Calculated properties

* α-SnSe (space group Pnma), +1.6% uniaxial strain along [100]: DFT (LDA) strain-induced change in total energy 1.157 meV/atom, uniaxial stress σ (positive in tension) 0.863 GPa
* Co1 Ni1 Pt2 (space group C2/m, No. 12): DFT-r2SCAN electronic density of states near the Fermi level (within about 0.4 eV) 0.815 states/eV per atom, spin polarization ratio near the Fermi energy -60.46 %, highest Gamma-point phonon wavenumber of the calculated cell 252.4 cm⁻¹, highest spin moment of any atom 2.062 μB
* c-Zr3N4 (space group I-43d), +1% biaxial strain in the (110) plane: DFT-r2SCAN mean atomic volume 11.3 Å3/atom; vs expt.: unstrained Zr3N4 (I-43d): volume = 10.94 Å³/atom (diffraction)
* B6 Cu1 Ni5 (space group Cm, No. 8): r²SCAN+rVV10 calculated Eg 0.00 eV
* O8 Ta2 Ti1 V1 (space group Imm2, No. 44): r²SCAN+rVV10 mean atomic volume 11.1 Å3/atom
* B1 N2 Na2 Rb1 (space group I4/mmm, No. 139): PBEsol+D3(BJ) (remark: without LO-TO splitting) maximum zone-center phonon frequency (no LO-TO splitting) 1682 cm⁻¹
* VInSbF6 (space group P3), +2% biaxial strain in the (0001) plane, other dimensions held: DFT (LDA) highest spin moment of any atom 2.981 μB
* Cu1 In1 Pd1 (space group C2/m, No. 12): DFT-r2SCAN mass density 10.03 g/cm3, nearest-neighbor distance averaged over all atoms 2.723 angstrom, a-axis length 8.694 angstrom, b 4.039 angstrom, lattice constant c 5.550 angstrom, interaxial angle β in the conventional cell 104.6 °